According to DFT-HSE06, antimony (No. 123) has an average volume per atom of 28.8 Å³/atom. Measurements on Sb (R-3m) find a volume of 29.99 Å³/atom (78 K, diffraction).
According to DFT-r2SCAN, ordered MgSe0.5Te0.5 (No. 122) (-0.75% biaxial strain in the (100) plane) has an average volume per atom of 29.6 Å³/atom.
At the vdW-DF3-opt1 level, rhombohedral sulfur shows an average volume per atom of 21.6 Å³/atom. Experimentally, S (R-3) has a volume of 24.10 Å³/atom (diffraction).
At the DFT-PBEsol level, Gd6TeO12 (No. 148) shows an average volume per atom of 13.9 Å³/atom.
At the PET-OMat-S (machine-learned potential) level, ordered Sn0.125Si0.875 (No. 121) shows an average volume per atom of 22.0 Å³/atom.
At the SCAN level, RhSn (No. 194) shows an average volume per atom of 18.9 Å³/atom. Experiment gives RhSn (P213) a volume of 16.92 Å³/atom (diffraction).
According to PET-MAD-S 1.6 (machine-learned potential), CaScTaPt2 (No. 119) has an average volume per atom of 21.6 Å³/atom.
At the optB88-vdW level, AgPt5 (No. 123) shows an average volume per atom of 16.0 Å³/atom.